First-principles data

orthorhombic CaO6Ta2 (Pnma, No. 62); r2SCAN+D3; static relative permittivity 38 [measured: CaO6Ta2 (phase not stated): static permittivity 21.2 (ceramic, sintered at 1600 C)]
CoBr2 (P-3m1); PBE; static relative permittivity 8
orthorhombic LaGaO3 (Pnma); r2SCAN+D4; static relative permittivity 26 [measured: static permittivity 25 (orthorhombic, at 1 MHz)]
åkermanite (Ca2MgO7Si2); revPBE; static relative permittivity 14 [measured: static permittivity 11.83 (in the basal plane, two-terminal capacitance at 1 MHz)]
wulfenite (MoO4Pb) (I4_1/a, No. 88); r2SCAN+D4; static relative permittivity 30 [measured: static permittivity 40.6 (along c, 297.5 K)]
Bi4Si3O12 (I-43d); PBE+D3; static relative permittivity 17 [measured: static permittivity 13.3 (ceramic, at 15 GHz, tape sintered at 900 C)]
cristobalite-type BPO4 (I-4); HSEsol; static relative permittivity 5
double perovskite Ba2EuO6Sb; B3LYP; static relative permittivity 24 [measured: static permittivity 16.3 (at 1 MHz)]
wurtzite CdSe (P63mc); HSEsol; static relative permittivity 9 [measured: static permittivity 10.6 (wurtzite, 300 K)]
trigonal Br2Fe (P-3m1, No. 164); r2SCAN+D3, with HSE06's ε∞ (remark: D3 may have made this false); static relative permittivity 25
double perovskite NbO6Sr2Y; revPBE+D3; static relative permittivity 34 [measured: static permittivity 32 (ceramic, microwave frequency)]
rocksalt NiO; r2SCAN+rVV10, with HSE06's ε∞; static relative permittivity 12 [measured: static permittivity 11.63 (single crystal, THz time-domain transmission)]
orthorhombic FeHoO3; B3LYP; static relative permittivity 31
orthorhombic AlO3Y (Pnma, No. 62); PBE+D3; static relative permittivity 17 [measured: static permittivity 15.7 (at 10 GHz)]
double perovskite O6Sr2TaY; revPBE; static relative permittivity 35 [measured: Sr(Y0.5Ta0.5)O3 (alloy, perovskite): static permittivity 28 (ceramic, microwave frequency)]
rocksalt FRb; r2SCAN+D4; static relative permittivity 6 [measured: static permittivity 6.5 (NaCl structure, 300 K)]
NiTa2O6 (P42/mnm); PBE+D3; static relative permittivity 32 [measured: static permittivity 25 (ceramic, at microwave frequency)]
wolframite-type MnMoO4; revPBE; static relative permittivity 24 [measured: MnMoO4 (C2/m): static permittivity 8.5 (ceramic, microwave frequency)]
beryllonite (BeNaO4P); r2SCAN+D3; static relative permittivity 6
BaNiF4 (Cmc21); revPBE+D3; static relative permittivity 12
rhombohedral AlO3Pr; HSEsol; static relative permittivity 22 [measured: static permittivity 25 (approximate)]
cubic double perovskite Ba2MgO6W; HSE06+D3; static relative permittivity 20 [measured: static permittivity 19 (complex perovskite, at microwave frequency)]
monoclinic BaO9Te4 (C2/c, No. 15); LDA; static relative permittivity 20 [measured: BaO9Te4 (monoclinic): static permittivity 17.5 (ceramic, microwave frequency)]
orthorhombic CuGeO3 (Pmma); PBE; static relative permittivity 8
SrGa2S4 (Fddd); PBE+D3; static relative permittivity 9 [measured: static permittivity 14 (orthorhombic)]
zincblende ClCu; r2SCANh; static relative permittivity 6 [measured: static permittivity 7.9 (γ)]
wurtzite CdS (P6_3mc, No. 186); r2SCAN+rVV10; static relative permittivity 9 [measured: static permittivity 8.9 (300 K)]
thortveitite-type Mn2O7P2 (C2/m, No. 12); revPBE+D3 (remark: D3 may have made this false); static relative permittivity 12 [measured: static permittivity 7.34 (ceramic, microwave frequency)]
tetragonal B2CuO4 (I-42d, No. 122); r2SCAN+D3, with HSE06's ε∞; static relative permittivity 6 [measured: static permittivity 5.3 (tetragonal, ceramic, 293 K, terahertz time domain spectroscopy)]
rutile F2Mg; PBE+D3; static relative permittivity 5 [measured: static permittivity 5.1 (ceramic, hot-pressed)]
Ho-211 (BaCuHo2O5); r2SCAN, with PBEsol+U's ε∞; static relative permittivity 18 [measured: static permittivity 15.3 (ceramic, microwave frequency)]
rock-salt CaSe (Fm-3m); HSEsol; static relative permittivity 11 [measured: static permittivity 7.8]